Calculations on TlCdLi₂ (F-43m) with PET-OMAD-S (machine-learned potential) yield an arithmetic mean of the Voigt and Reuss shear moduli of 16.32 GPa, a Hill Young's modulus EH of 42.82 GPa, a C11 of 43.48 GPa, a C12 of 35.07 GPa, a C44 of 36.65 GPa and a Poisson's ratio (Voigt–Reuss–Hill average) of 0.312. Calculations on TaVAl6 (Cmmm) with PET-OMAD-S (machine-learned potential) yield a bulk modulus of 126 GPa. Calculations on Ag₃Ni₂Y₃ (P-62m) ((0001) in-plane biaxial strain of +1%) with DFT (r2SCAN) yield a strain along the (0001) plane normal of -1.136 %. With hybrid DFT (HSE06), we obtain for ordered NaHgGe₀.₅Sn₀.₅ (P-6m2) an average volume per atom of 24.0 Å3/atom. Calculations on V₆GePb (Pm-3) (at a pressure of 6 GPa) with MVS yield a density of states within about 0.2 eV of the Fermi energy of 1.405 states/eV per atom. With rVV10, we obtain for C4H3BrN2 (P21/c) (at 2 GPa) (remark: without LO-TO splitting) a highest phonon wavenumber at q = 0 (without LO–TO splitting) of 3106 cm^-1. Calculations on IrZnBr₆ (P3) with SG4 (remark: doubtful: it includes the strain energy of another functional's geometry) yield an enthalpy of formation of -0.43 eV atom⁻¹. Calculations on Mg4La2PtAg (Amm2) with AM05 yield a calculated band-gap energy of 0.00 eV. Calculations on Fe₅Ge₇ (I4mm) with DFT (r2SCAN) (remark: doubtful) yield a ρ_calc of 7.392 g cm⁻³, a ⟨dNN⟩ of 2.389 angstrom, an a of 7.616 angstrom, a c of 6.100 angstrom and a mean radius of the first coordination shell around the germanium site of 2.598 angstrom. Calculations on MgPbSe₂ (Pmmn) with r2SCAN+rVV10 yield an average volume per atom of 28.8 Å3/atom. When unstrained PbSrO3 (Pnma) is measured, the band gap is 1.76 eV (optical). Calculations on PbSrO₃ (I4/mcm) (at the lattice parameters of SrRuO₃) with hybrid DFT (HSE06) yield a calculated band-gap energy of 2.02 eV. Calculations on CoMgO₂ (Pmmm) with DFT (PBEsol) yield an enthalpy of formation of -1.73 eV atom⁻¹. With HSE06+D3, we obtain for CH₄ (I-43m) (remark: doubtful: two programs disagree under rVV10) a lowest zone-centre optic mode frequency (negative when imaginary) of 149.0 cm^-1. Measurements on UAsS (P4/nmm) find an ordered moment of 1.24 μB (for U, by neutron scattering). Calculations on UAsS (I4/mmm) with N12 yield a density of states within about 0.2 eV of the Fermi energy of 1.573 states/eV per atom, a degree of spin polarisation around EF of 82.51 % and a largest local spin magnetic moment μ_spin of 2.191 Bohr magnetons. With DFT (PBEsol), we obtain for BaPbZr2O6 (Amm2) an a of 8.317 angstrom, a unit-cell parameter b of 5.881 angstrom, a c of 5.952 angstrom, a ρ_calc of 7.106 g cm⁻³ and a ⟨dNN⟩ of 2.161 angstrom. With PBEsol+DMFT, we obtain for Pd2Se3 (R-3m) a largest long-lived d-shell local moment in the paramagnetic state of 0.051 Bohr magnetons, a largest instantaneous d-electron local moment of 0.922 Bohr magnetons and a mass enhancement m*/m of 1.061.